crystal & space group & theory & result & experiment \\
\hline
RbCu$_{2}$SnF$_{8}$ & P$\bar{1}$, #2 & r2SCAN+U & average Bader volume per Rb atom 25.7 Å3; average Bader volume per Cu atom 12.6 Å3; average Bader volume per Sn atom 9.3 Å3; average Bader volume per F atom 15.5 Å3 & - \\
alpha-potassium lutetium tungstate & - & r²SCAN & bulk-to-shear modulus ratio 2.86; longitudinal speed of sound 4.49 km/s; shear-wave speed c$_{s}$ 2.19 km/s; mean acoustic wave velocity 2.47 km/s; θ$_{D}$ 313 K; κ$_{ph}$,min 0.90 W/(m K) & Debye temperature 303 K (calorimetric, T^3 term of the low-temperature heat capacity) \\
Mg$_{3}$In & P6$_{3}$/mmc, #194 & r²SCAN & volume 22 Å3/atom & - \\
Y$_{3}$Co$_{3}$Al & Cmcm, #63 & r²SCAN & elastic tensor component C$_{44}$ 31.6 GPa; elastic tensor component C$_{55}$ 28.0 GPa; elastic tensor component C$_{66}$ 34.4 GPa & - \\
BaCaF & P4/nmm, #129 & r2SCAN+rVV10 & average QTAIM charge of Ba 0.25 e; average QTAIM charge of Ca 0.74 e; average QTAIM charge of F -0.92 e & - \\
Pd$_{4}$InSn & C2/m, #12 & r²SCAN & bare plasma frequency ω$_{pl}$ 7.06 eV; Fermi velocity v$_{F}$ (rms) 9.21 ×10⁵ m/s; ρλ 9.26 ×10⁻¹⁶ Ω m²; smallest principal plasma frequency 6.79 eV; largest intraband plasma frequency 7.27 eV; resistivity–mean free path product along the best axis 8.77 ×10⁻¹⁶ Ω m² & - \\
TaRu & Pmma & r²SCAN & average Bader volume per Ta atom 13.4 Å3; average Bader volume per Ru atom 18.0 Å3 & - \\
Ca$_{2}$MnNpO$_{6}$ & R$\bar{3}$, #148 & r2SCAN+U & N$_{v}$ at 300 K 1.6e+20 cm⁻³; energy separation to the next valence band of the same spin 0.10 eV; absolute energy difference between the majority- and minority-spin VBMs 1.78 eV & - \\
Sr$_{2}$Pd$_{5}$In$_{4}$ & Fmmm, #69 & r²SCAN & intensity reflection coefficient at 450 nm 49 %; intensity reflection coefficient at 550 nm 58 %; intensity reflection coefficient at 633 nm 63 %; intensity reflection coefficient at 650 nm 63 % & - \\
Y$_{2}$In$_{2}$SeS$_{3}$ & P3m1, #156 & r2SCAN+rVV10 & average Bader volume per Y atom 14.6 Å3; average Bader volume per In atom 28.1 Å3; average Bader volume per Se atom 32.4 Å3; average Bader volume per S atom 29.9 Å3 & - \\
Tl$_{2}$PtNp$_{3}$O$_{12}$ & R$\bar{3}$m, #166 & r²SCAN & distance to the convex hull 80 meV/atom; E$_{coh}$ 5.40 eV per atom; ρ 7.98 g/cc; heat of formation with spin-orbit effects included -2.263 eV per atom & - \\
Na$_{2}$ScF$_{5}$ & Cmcm, #63 & r2SCAN + SOC & spin-orbit-induced spin splitting in the valence band 0.00 meV; k-linear spin-splitting coefficient of the valence band 0.00 eV Å; conduction-band spin splitting 0.00 meV; spin-splitting coefficient α for conduction electrons 0.00 eV Å & - \\
Y$_{3}$Ni$_{6}$Zn$_{5}$ & Immm, #71 & r²SCAN & nearest-neighbour bond length d(Ni–Zn) 2.38 angstrom; shortest Ni–Ni distance 2.45 angstrom; nearest-neighbour bond length d(Y–Ni) 2.74 angstrom & - \\
CuS$_{2}$O$_{5}$ & C2/c, #15 & r2SCAN+rVV10 & elastic tensor component C$_{11}$ 38.7 GPa; elastic tensor component C$_{12}$ 8.5 GPa; elastic tensor component C$_{13}$ 12.0 GPa; elastic tensor component C$_{22}$ 37.6 GPa; elastic tensor component C$_{23}$ 30.8 GPa; elastic tensor component C$_{33}$ 42.8 GPa & - \\
Ba$_{6}$Ga$_{2}$NF & Fm$\bar{3}$m, #225 & r2SCAN+rVV10 & intensity reflection coefficient at 450 nm 35 %; intensity reflection coefficient at 550 nm 38 %; intensity reflection coefficient at 633 nm 39 %; intensity reflection coefficient at 650 nm 40 % & - \\
TiNbCu & P4/nmm, #129 & r²SCAN & intensity reflection coefficient at 450 nm 57 %; intensity reflection coefficient at 550 nm 57 %; intensity reflection coefficient at 633 nm 62 %; intensity reflection coefficient at 650 nm 62 % & - \\